Simulation summary

compound  space group  case  method  volume [Å³ per atom]  experiment
C3 N2 Nb1 Ti4  C2/m  -  r²SCAN  10.1  -
Cu1 Ga1 Te4 Zn2  I-42m  -  r²SCAN  27.9  -
HfTaC2  Fd-3m  -  r²SCAN  11.7  -
Mg2AuAlO4  P2/m  -  r2SCAN+rVV10  10.3  -
Mo1 P4 Si1  R3m  -  r²SCAN  16.8  -
Ni1 Tc7  P-3m1  -  r²SCAN  13.8  -
ordered TiGe0.25Si1.75  P-1  -  r²SCAN  14.4  -
FeNi3B2  Fmm2  -  revTPSS  8.6  -
Bi7 Sm3  Immm  -  r2SCAN+rVV10  31.1  -
HP-Bi2O3  -  -  r2SCAN+rVV10  15.5  Bi2O3 (P-421c): volume 16.91 Å³/atom (diffraction)
Al3 Li1 S8 V2  Imm2  -  r²SCAN  18.0  -
B6 In5 Se6  P-1  -  r²SCAN  30.4  -
Ag1 Au3 Rb3  Cmcm  -  r2SCAN+rVV10  30.8  -
Al2 Hf3 Tc1  P-3m1  -  r²SCAN  18.0  -
As1 Na1 S4 Zn1  I-4  -  r2SCAN+rVV10  24.3  -
Co7 Rh1 Sc8  Pm-3m  -  r²SCAN  15.6  -
Br1 F3 O4 Sb4  P-1  -  r2SCAN+rVV10  17.9  -
Ag1 Co1 Ni1 O4  P-1  -  r²SCAN  11.1  -
Pd5Si3  Amm2  -  r²SCAN  15.4  -
Al1 Cu3 Li8 Si4  P-43m  -  r²SCAN  12.7  -
beta-Cu3V2O8  -  -  r2SCAN+U  11.5  volume 11.40 Å³/atom (diffraction)
Be1 Cu2 Se4 Si1  I-42m  -  r²SCAN  19.7  -
CdO2  Pbca  -  r²SCAN  12.6  -
La2 Y1  Cmcm  -  GGA-PBEsol  32.9  -
Bi2 Nb9 O7  I4mm  -  r²SCAN  15.4  -
Ag1 La1 Pb4 Se6  I41/amd  -  r2SCAN+rVV10  28.1  -
Ba2 Ce1 O6 Pt1  Fm-3m  -  r²SCAN  15.0  volume 14.86 Å³/atom (diffraction)
rocksalt LaTe  Fm-3m  -  GGA-PBEsol  32.6  volume 33.32 Å³/atom (diffraction)
Ga2 Pb11 Y5  Cmmm  NM calculation  r²SCAN  27.5  -
S2 Se1 Zr1  P21/m  -  r2SCAN+rVV10  21.7  -
At2 Zr1  P63/mmc  -  r2SCAN+D4  34.1  -
Be2 Co4 Ge3  R-3m  -  r²SCAN  11.1  -